DFT results

Crystal  Symmetry  Theory  Remark  ω_max(Γ) [1/cm]  measured
monoclinic Na2PdP2O7  C2/c  DFT (r2SCAN)  without LO-TO splitting  1199  -
K2AgCaBr5  Cmc21  r²SCAN+rVV10  without LO-TO splitting  224  -
cubic Sc3ZnN  Pm-3m  DFT (r2SCAN)  has imaginary modes; without LO-TO splitting  473  -
tetragonal MgNiO2  P4/mmm  r²SCAN+U  without LO-TO splitting  523  -
rhombohedral BiNb3(PO4)6  R3  DFT (r2SCAN)  without LO-TO splitting  1249  -
triclinic RePCl9  P-1  r²SCAN+rVV10  without LO-TO splitting  658  -
orthorhombic Ag2MgF4  Cmmm  DFT (r2SCAN)  without LO-TO splitting  455  -
Sr3Fe2ZrO9  P-3m1  r²SCAN+U  has imaginary modes; without LO-TO splitting  813  -
BiTe2  C2/m  r²SCAN+rVV10  without LO-TO splitting  176  -
Bi2CoO3(SO4)  Pbcm  r²SCAN+U+rVV10  without LO-TO splitting  1121  -
Ca10O(PO4)6  P-6  DFT (r2SCAN)  has imaginary modes; without LO-TO splitting  1137  -
BaHf(PO4)2  C2/m  DFT (r2SCAN)  without LO-TO splitting  1197  -
α-UO2(OH)2  -  r²SCAN+rVV10  without LO-TO splitting  3460  -
orthorhombic Ba2MgAs2  Ibam  r²SCAN+rVV10  without LO-TO splitting  302  -
monoclinic BaSnSiS4  P2_1/m  r²SCAN+rVV10  has imaginary modes; without LO-TO splitting  546  -
monoclinic Ag2MnF8  C2/m  r²SCAN+U  has imaginary modes; without LO-TO splitting  587  -
Ca2ZrSnO6  R3  DFT (r2SCAN)  without LO-TO splitting  759  -
cubic CuAl5Se8  F-43m  DFT (r2SCAN)  without LO-TO splitting  391  -
monoclinic Sr2(PO4)I  P2_1/c  DFT (r2SCAN)  without LO-TO splitting  1117  -
orthorhombic Cu2NiF5  Cmcm  r²SCAN+U  without LO-TO splitting  499  -
trigonal Li2BaCaP2  P-3m1  DFT (r2SCAN)  without LO-TO splitting  409  -
α-Ti  P6_3/mmc  DFT (r2SCAN)  without LO-TO splitting  173  -
Gd2S3-type Y2O3  -  DFT (r2SCAN)  without LO-TO splitting  598  Y2O3 (Ia-3): highest zone-centre phonon = 592 cm⁻¹ (powder, Raman)
orthorhombic Cd2GeAs4  Pnma  DFT (r2SCAN)  without LO-TO splitting  285  -
triclinic BiMgO(AsO4)  P-1  DFT (r2SCAN)  without LO-TO splitting  859  -
monoclinic BaSrRhO3  C2/m  DFT (r2SCAN)  without LO-TO splitting  662  -
tetragonal BeP2  P4_12_12  DFT (r2SCAN)  without LO-TO splitting  627  -
orthorhombic BiSbSe3  -  r²SCAN+rVV10  without LO-TO splitting  217  -
monoclinic Sb2S3  P2_1/c  r²SCAN+rVV10  without LO-TO splitting  350  -
Tl2CdSnTe4  I-42m  r²SCAN+rVV10  without LO-TO splitting  191  -
monoclinic PbSn(PO4)2  P2_1/c  DFT (r2SCAN)  without LO-TO splitting  1182  -
tetragonal MgCoF4  I4_1md  r²SCAN+U  without LO-TO splitting  523  -